compound & symmetry & case & functional & cell volume per atom [Å³ per atom] & experimental value \\
\hline
Mg2Co2Ga3 & C2/m & -2% biaxial strain in the (001) plane & DFT-r2SCAN & 15 & - \\
Ba$_2$ZnCd & No. 44 & - & PET-OMat-S (machine-learned potential) & 36 & - \\
Bi$_3$SbTe$_3$ & No. 11 & - & PET-OMAD-S (machine-learned potential) & 35 & - \\
BaNa$_2$GeSSe$_3$ & No. 8 & (001) biaxial strain, ε = +2% & DFT-PBEsol & 27 & - \\
Hf$_2$Fe$_7$ & No. 12 & - & DFT-r2SCAN & 14 & - \\
Ba$_2$IrNiO$_6$ & No. 225 & - & vdW-DF & 14 & - \\
Ag$_3$Rh$_3$Cu$_6$Al$_4$ & No. 8 & - & DFT-r2SCAN & 14 & - \\
SiC$_2$N$_4$ & No. 224 & - & WC & 22 & - \\
ZrPdGe & No. 62 & - & DFT-r2SCAN & 17 & - \\
Ba$_2$HgAs$_2$ & No. 36 & - & DFT-HSE06 & 33 & - \\
YbNi$_2$As$_2$ & No. 139 & - & DFT-r2SCAN & 16 & - \\
Cs$_2$SnCl$_4$I$_2$ & No. 139 & - & DFT-HSE06 & 38 & - \\
C$_{10}$H$_6$O$_6$ & No. 15 & P = 6 GPa & HSE06+D3 & 8 & C10H6O6 (C2/c) at ambient pressure: volume = 10.47 Å³/atom (296 K, diffraction) \\
Cu$_4$CdHgSn$_2$Te$_8$ & No. 38 & P = 4 GPa & SOGGA & 27 & - \\
TeS & No. 186 & - & DFT-r2SCAN & 40 & - \\
Sc2TaCo & Imm2 & -1% biaxial strain in the (010) plane & HSEsol & 17 & - \\
TiSi$_3$NbC$_5$ & No. 156 & - & DFT-PBEsol & 12 & - \\
Hf3Zr2Se7Te3 & P3m1 & - & rev-vdW-DF2 & 27 & - \\
AgPd$_5$Cd$_2$ & No. 139 & - & SevenNet-l3i5 (machine-learned potential) & 17 & - \\
Fe3Ni5 & R-3m & at 2.5 GPa & EAM (force field) & 11 & - \\
ZnGaAlS4 & I-4 & +2.4% biaxial strain in the (001) plane & DFT-r2SCAN & 21 & - \\
InAl$_5$SbAs$_5$ & No. 156 & - & DFT-HSE06 & 25 & - \\
Pd$_5$PbSb & No. 123 & - & PET-MAD-S 1.6 (machine-learned potential) & 18 & - \\
HfSe & No. 194 & - & SOGGA & 18 & - \\
Hf3Si3N8 & R3 & +4.5% biaxial strain in the (0001) plane & PET-OMAD-S (machine-learned potential) & 12 & - \\
CdMnS$_2$ & No. 8 & - & DFT-PBEsol & 22 & - \\
TiNi$_3$ & No. 11 & - & DFT-PBEsol & 11 & TiNi3 (P63/mmc): volume = 11.67 Å³/atom (diffraction) \\
Hf2FeIr3 & Cmmm & +0.75% uniaxial strain along [001] & DFT-PBEsol & 15 & - \\
Hf$_3$TiPd$_{12}$ & No. 164 & - & DFT-HSE06 & 16 & - \\
AgHg$_2$LaBi$_2$ & No. 164 & - & MACE-MPA-0 (machine-learned potential) & 28 & - \\
CuInSi$_2$O$_6$ & No. 146 & (0001) biaxial strain, ε = -0.5% & DFT-HSE06 & 10 & - \\
YCu$_3$P$_2$ & No. 164 & - & r2SCAN+rVV10+SOC & 15 & - \\